Computed values

Task: estimate the r2SCAN result for tetragonal Nb₃B₂ (space group P4/mbm).
Answer: shear modulus 177 GPa and Young's modulus 428 GPa

Task: estimate the r²SCAN+U result for trigonal Ti₂V₄O₉ (space group P-3c1).
Answer: volume 10.3 Å³ per atom

Q: What does r²SCAN+U give for Mg2Mn(PO4)2 (space group P21/c)?
A: The shear modulus is 39 GPa and the Young's modulus is 99 GPa.

Task: estimate the r2SCAN result for TiFe2B4 (space group Immm).
Answer: calculated band gap 0.00 eV

Q: What does r²SCAN, for the best-conducting or the mean polarisation give for cubic HfNi₁₂Zn₃ (space group Im-3m) (remark: above a zero of ε1 at 0.48 eV that is too damped to count)?
A: The energy of the lowest plasmon for the best-conducting or the mean polarisation is 11.17 eV.

Q: What does r2SCAN give for trigonal MnPt₂Se₆ (space group P-31m)?
A: The density is 7.28 g/cm³, the energy above competing phases is 19 meV/atom and the cohesive energy is 3.82 eV/atom.

Q: What does HSE06, on the structure from r²SCAN+U, of the electrons alone, at long wavelengths give for columbite ferrous niobate?
A: The refractive index in HSE06 is 2.378 and the birefringence in HSE06 is 0.466.

Q: What does r²SCAN+rVV10 give for Hf2Te3 (space group P63/mmc)?
A: The formation energy is -0.83 eV per atom.

Task: estimate the r2SCAN result for double perovskite NaLa₂TaO₆.
Answer: bulk modulus 109 GPa

Task: estimate the Boltzmann equation in r²SCAN+rVV10 result for Na2Sn4O9 (space group P-3c1).
Answer: share of the lattice thermal conductivity that is tunnelling between modes at 300 K by the Boltzmann equation in r2SCAN 4.47 %, ratio of the best direction's lattice thermal conductivity to the worst's at 300 K by the Boltzmann equation in r2SCAN 1.03, lattice thermal conductivity in its worst direction at 300 K by the Boltzmann equation in r2SCAN 9.44 W/(m K), mean width of the phonons, as a share of their frequency, at 300 K by the Boltzmann equation in r2SCAN 1.56 % and mean lattice thermal conductivity in r2SCAN with dispersion forces at 300 K 9.64 W/(m K)

Task: estimate the evGW0 from r²SCAN result for cubic trimagnesium dinitride (space group Ia-3).
Answer: least direct gap by evGW0 3.44 eV
As measured, it has a band gap of 2.8 eV.

Q: What does HSE06 give for wurtz-kesterite copper zinc tin sulfide?
A: The calculated band gap is 1.35 eV.

Task: estimate the r²SCAN+rVV10 result for hexagonal Sr₂ZnSbP(10-11) (space group P-6m2).
Answer: surface energy 0.42 J/m²

Task: estimate the r²SCAN+rVV10 result for rhombohedral Sc₂PbTe (space group R-3m).
Answer: bulk modulus 64 GPa

Q: What does r²SCAN+rVV10 give for the (100) surface of K3In4Bi4 (space group C2/m)?
A: The surface energy is 0.43 J/m².

Task: estimate the r²SCAN+rVV10 result for the (011) surface of KTbZnTe3 (space group Cmcm).
Answer: surface energy 0.43 J/m²

Q: What does r²SCAN+U give for monoclinic Cu₂CoSiO₅ (space group C2/c)?
A: The density is 5.12 g/cm³ and the energy above competing phases is 228 meV/atom.

Q: What does r2SCAN give for trigonal Hg₂Tl₇ (space group P-3m1)?
A: The density is 11.52 g/cm³, the energy above competing phases is 4 meV/atom, the cohesive energy is 1.72 eV/atom and the states at Fermi level is 0.39 per eV per atom.

Q: What does Meep, on r²SCAN+U with the gap of HSE06 give for calcite-type FeBO3 (space group R-3c)?
A: The wire-grid extinction ratio at 248 nm is 22.1 dB and the wire-grid transmittance at 248 nm is 50 %.

Q: What does r²SCANh give for rhombohedral Ga₃O₃(PO₄) (space group R3m)?
A: The static dielectric constant is 8.5.

Q: What does Boltzmann equation in r²SCAN, with Ag's mass set to 27 give for hexagonal silver aluminum oxide (space group P6₃/mmc) (temperature: 300, mass of: Ag, mass: 27.0)?
A: The mean lattice thermal conductivity at 300 K by the Boltzmann equation in r2SCAN, with one element's mass changed is 50.79 W/(m K), the lattice thermal conductivity in its best direction at 300 K by the Boltzmann equation in r2SCAN, with one element's mass changed is 52.48 W/(m K), the lattice thermal conductivity in its worst direction at 300 K by the Boltzmann equation in r2SCAN, with one element's mass changed is 47.41 W/(m K), the ratio of the best direction's lattice thermal conductivity to the worst's at 300 K by the Boltzmann equation in r2SCAN, with one element's mass changed is 1.11, the mean lattice thermal conductivity with one isotope of each element at 300 K by the Boltzmann equation in r2SCAN, with one element's mass changed is 51.17 W/(m K) and the mean width of the phonons, as a share of their frequency, at 300 K by the Boltzmann equation in r2SCAN, with one element's mass changed is 0.76 %.

Q: What does r2SCAN give for rhombohedral ordered In₀.₅Al₀.₅O (space group R-3m)?
A: The free path beyond which half of the heat is carried at 300 K by the Boltzmann equation in r2SCAN is 49.6 nm and the share of the heat-carrying phonons' scattering that is by four-phonon collisions at 300 K by the Boltzmann equation in r2SCAN is 9.6 %.

Task: estimate the r2SCAN result for hexagonal Y₃Si₅ (space group P-62c).
Answer: redness a* less yellowness b* 2.1

Task: estimate the r²SCAN+U result for orthorhombic manganese(II) chromate (space group Cmcm).
Answer: magnetic moment 0.83 μB per atom
In the lab, Mn0.5Cr0.5O2 (alloy, orthorhombically distorted rutile, CaCl2 type, Pnnm) shows a saturation moment per atom of 0.107 μB.